Calculated properties

Calculations on calcium bismuth oxide (Ca<sub>5</sub>Bi<sub>2</sub>O<sub>2</sub>) (P4/mmm, #123) (+3.6% biaxial (001) strain at constant perpendicular cell length) with GW (G₀W₀@HSE06) yield a strong-absorption onset (α = 10 μm⁻¹) of 2.674 eV, a reflectance R at λ = 589 nm of 23.82 %, an optical constant n at 589 nm of 2.906, a k (589 nm) of 0.000, an optical constant n at 193 nm of 1.193 and a k (193 nm) of 2.134.

With PBEsol, we obtain for vanadium selenide (VSe) (Cmcm, #63) an atomic volume of 16.7 Å^3/atom. Experiment gives VSe (P63/mmc) a volume of 16.59 Å³/atom (diffraction).

Calculations on indium sulfide (In<sub>3</sub>S<sub>4</sub>) (Cmmm, #65) (uniaxial ε_[010] = -3%, ε<sub>⊥</sub> = 0) with BEEF-vdW (remark: doubtful) yield a strain energy of 7.448 meV per atom.

Calculations on AuS<sub>2</sub>Cl (C222<sub>1</sub>, #20) (uniaxial [100] strain of +1%) with HSE06+D3 (remark: doubtful: two programs disagree under rev-vdW-DF2) yield a cell parameter along the c axis of 4.477 Å.

With BEEF-vdW, we obtain for Sc<sub>3</sub>CoRh<sub>2</sub>Pt<sub>6</sub> intermetallic (C2/m, #12) an electronic DOS in a window of about ±0.4 eV centered on the Fermi energy of 0.849 states/eV per atom, a spin polarisation in the vicinity of the Fermi level of -17.54 % and a maximum local spin moment of 1.664 Bohr magnetons.

Calculations on NbW<sub>3</sub>S<sub>3</sub>Se<sub>5</sub> (P3m1, #156) with LDA yield an electronic DOS in a window of about ±0.4 eV centered on the Fermi energy of 0.234 states/eV per atom.

Calculations on Sb<sub>4</sub>N<sub>6</sub>Se (Pnnm, #58) with HSE06 yield a calculated minimum direct band gap of 1.179 eV and a m<sub>h</sub>* (harmonic average over directions) of 1.759 m0.

Calculations on CH4N2S (P21/c) (at 8 GPa) with r2SCAN+D4 yield a calculated bandgap energy of 3.71 eV.